Calculated properties

According to DFT (PBEsol), NbB<sub>2</sub> (P6/mmm, no. 191) (in the VB<sub>2</sub> lattice) has a Θ<sub>D</sub> (elastic) of 1105 K.
At the PET-OMat-S (machine-learned potential) level, Ge<sub>13</sub>C<sub>3</sub> (Cm, no. 8) shows a Θ<sub>D</sub> (elastic) of 370.6 K.
According to MACE-MPA-0 (machine-learned potential), Th<sub>2</sub>ZnN<sub>3</sub> (Immm, no. 71) has a Θ<sub>D</sub> (elastic) of 354.8 K.
According to PBE+D4, ZnHgS2 (P-4m2) has a Θ<sub>D</sub> (elastic) of 220.9 K.
According to GFN1-xTB (tight binding), SnSi<sub>3</sub>C<sub>2</sub>Ge<sub>2</sub> (P3m1, no. 156) has a Θ<sub>D</sub> (elastic) of 380.6 K.
According to DFT (PBEsol), YSc2InN4 (I-4m2) has a Θ<sub>D</sub> (elastic) of 659.8 K.
At the DFT (PBEsol) level, NaLiSe (P4/nmm, no. 129) shows a Θ<sub>D</sub> (elastic) of 308.4 K.
At the DFT (PBEsol) level, BSbO<sub>4</sub> (I4<sub>1</sub>/amd, no. 141) shows a Θ<sub>D</sub> (elastic) of 737.2 K.
At the DFT (PBE) level, BaSrHf2O6 (P4/mmm) shows a Θ<sub>D</sub> (elastic) of 478.8 K.
At the MEAM (force field) level, alpha-Fe (relaxed from bcc) shows a Θ<sub>D</sub> (elastic) of 484.2 K. In experiments on it, the Debye temperature is 470 K (compiled low-temperature limit).
According to PET-OMat-S (machine-learned potential), Al<sub>4</sub>PAsSb<sub>2</sub> (Pm, no. 6) has a Θ<sub>D</sub> (elastic) of 346.0 K.
According to r²SCAN+D3(BJ), ordered Sc<sub>0.6</sub>In<sub>0.4</sub>N (I4/mmm, no. 139) has a Θ<sub>D</sub> (elastic) of 690.1 K.
According to DFT (LDA), CuPt-ordered GaP<sub>0.5</sub>As<sub>0.5</sub> has a Θ<sub>D</sub> (elastic) of 387.5 K.
At the DFT (PBE) level, CdZn<sub>3</sub>S<sub>2</sub>Se<sub>2</sub> (P3m1, no. 156) shows a Θ<sub>D</sub> (elastic) of 265.4 K.
At the PET-OMAD-S (machine-learned potential) level, Sc<sub>4</sub>In<sub>3</sub>N<sub>7</sub> (R-3m, no. 166) (R-3m chemical order, 43% hetero-pairs) shows a Θ<sub>D</sub> (elastic) of 603.7 K.
At the DFT (PBEsol) level, WSiC<sub>2</sub> (P3m1, no. 156) shows a Θ<sub>D</sub> (elastic) of 532.1 K.